Calculated properties

[HSE06] gold bromide (AuBr), atomically thin sheet: computed widest DOS gap near the Fermi level EF = 3.070 eV, computed occupied-unoccupied gap = 3.070 eV
[HSE06] hafnium titanium oxide (HfTi3O8) (Cmmm, #65): computed widest DOS gap near the Fermi level EF = 3.442 eV, computed occupied-unoccupied gap = 3.442 eV
[PBE+D3(BJ)] demicheleite-(Cl) (BiSCl), neutral Cl_S, supercell of 24 atoms: computed widest DOS gap near the Fermi level EF = 1.770 eV, computed occupied-unoccupied gap = 0.000 eV; vs measured: undoped BiSCl (Pnma): band gap 1.9 eV (powder)
[LAK] GeSi3C4 (P3m1): computed widest DOS gap near the Fermi level EF = 2.774 eV, computed occupied-unoccupied gap = 2.774 eV
[r²SCAN] Pb3Sn2S5 (C2/m), Sb substituting for S (site 1 of 3), 1 in 15 (remark: doubtful: the cells may differ in a second way, such as a distortion that only some of them made, so their differences needn't come from the stated change): computed widest DOS gap near the Fermi level EF = 0.382 eV, computed occupied-unoccupied gap = 0.000 eV
[rVV10] BaSrTi2O6 (Cm), neutral O vacancy (site 2 of 4), 30-atom cell (remark: doubtful: the moment doesn't fit the electron count, so bands are partly filled on this k-mesh): computed widest DOS gap near the Fermi level EF = 2.023 eV, computed occupied-unoccupied gap = 0.000 eV; vs measured: BaSrTi2O6 (alloy, Pm-3m): band gap 3.46 eV (film, optical absorption edge)
[HSEsol] MnAgPO4 (P-1, #2): computed widest DOS gap near the Fermi level EF = 2.870 eV, computed occupied-unoccupied gap = 2.870 eV, highest spin moment of any atom = 4.588 μB
[PBE] silver aluminum gallium telluride (Ag2AlGaTe4) (I-4, #82), neutral Al_i, supercell of 32 atoms: computed widest DOS gap near the Fermi level EF = 0.776 eV, computed occupied-unoccupied gap = 0.000 eV